DFT results

* NiFI, sheet: PBE+U theoretical bandgap 1.53 eV
* ReAsF in P-6m2, no. 187, 1 GPa: rev-vdW-DF2 theoretical bandgap 0.00 eV
* 2H-WSe2 in P63/mmc: rVV10 theoretical bandgap 0.92 eV; vs experimental value: band gap = 1.3 eV (2H, time-resolved ARPES)
* Mo4SSe7 in Pm, no. 6, +2.4% uniaxial deformation along [100], cell otherwise fixed: HSE06@PBE theoretical bandgap 1.12 eV
* zinc telluride (ZnTe), 2D sheet: HSE06 theoretical bandgap 1.85 eV
* niobium vanadium carbide (Nb4VC5) in R-3m, no. 166, (11-20) plane strained biaxially by -1%: RPBE theoretical bandgap 0.00 eV
* CdI2-type HfS2, +1.5% [1-100]/[0001] shear strain: GW (G0W0 from PBE) theoretical bandgap 1.78 eV; vs experimental value: HfS2 (P-3m1): band gap = 1.96 eV (n-type)
* NaO in P-62m, -2.4% biaxial strain in the (11-20) plane: GW (G0W0 from PBEsol) theoretical bandgap 5.11 eV
* indium gallium oxide (InGaO3) in Cm, no. 8: HSE06@PBE theoretical bandgap 2.72 eV; vs experimental value: InGaO3 (β-Ga2O3 type, C2/m): band gap = 3.3 eV (approximate)
* WO3 in Pm-3m, -3% biaxial strain in the (110) plane: HSE06@PBE theoretical bandgap 2.06 eV; vs experimental value: unstrained WO3 (monoclinic, P21/c): band gap = 2.8 eV
* scheelite-type NaO4I: PBE0@PBE theoretical bandgap 4.69 eV
* SrTiO2Se in Pmm2, no. 25, 5 GPa: HSE06 theoretical bandgap 2.26 eV
* NiGeC in F-43m, no. 216: PBE theoretical bandgap 0.00 eV
* MgCd2ZnSe4 in Amm2: HSE06@PBE theoretical bandgap 1.97 eV
* stannite Cu2CdSnSe4 in I-42m, no. 121, 1 GPa: LDA+U theoretical bandgap 0.00 eV; vs experimental value: Cu2CdSnSe4 (stannite, I-42m) at ambient pressure: band gap = 0.94 eV (300 K, direct, average or recommended value)
* cubic double perovskite Ba2ZnWO6, +2.4% uniaxial deformation along [110]: GW (G0W0 from PBE) theoretical bandgap 4.29 eV
* zirconium titanium silicide (ZrTiSi2) in Pmmn, no. 59: PBEsol theoretical bandgap 0.00 eV
* 14H-SiC, (0001) plane strained biaxially by -2.4%: HSE06@PBE theoretical bandgap 2.61 eV; vs experimental value: unstrained SiC (6-layer polytype, P63mc): band gap = 3.02 eV (an indirect gap, less the exciton's binding energy, at 4.2 K, by photoluminescence)
* K2BaMgP2O8 in P-3m1, no. 164, (0001) plane strained biaxially by -1.5%: HSE06@PBE theoretical bandgap 7.48 eV
* Sr3AsBi in Pm-3m, at 1.5 GPa: HSE06 theoretical bandgap 0.29 eV
* vanadium antimonide (V3Sb) in Pm-3n, no. 223, keeping the Ta3Sb lattice: MS2 theoretical bandgap 0.00 eV; vs experimental value: unstrained V3Sb (phase not stated): band gap = 0 eV (a metal, no gap)
* zinc blende SiGe: HSEsol theoretical bandgap 1.11 eV; vs experimental value: Si0.5Ge0.5 (alloy, amorphous): optical gap = 1.43 eV (film, hydrogenated a-Si,Ge:H, about 50 at.% Ge, magnetron sputtered, Tauc plot)
* HfNiSi in F-43m: HSE06 theoretical bandgap 0.87 eV
* IrCu6Al intermetallic in R-3m, no. 166, (0001) plane strained biaxially by -3%: PBE theoretical bandgap 0.00 eV